DFT results

WZ indium phosphide by GW (G0W0@r2SCAN) -> computed band gap 1.53 eV [measured: InP (P63mc): band gap = 1.42 eV (nanostructure, 300 K, photoluminescence)]
rhombohedral Ac2MgO6V [R-3] by HSE -> computed band gap 2.78 eV
RbNa2Np3S8 [Cm] by HSE -> computed band gap 1.33 eV
tetragonal AuCa2Ge3Pt4 [P-4m2] by r²SCAN -> computed band gap 0.00 eV
monoclinic GaLaSe2 [C2] by HSE -> computed band gap 0.48 eV
Ac2AgUS6 [R3] by HSE -> computed band gap 2.35 eV
orthorhombic Au2Mn [Cmcm] by r²SCAN -> computed band gap 0.00 eV
tetragonal FH2RbSr [P4/mmm] by HSE -> computed band gap 3.73 eV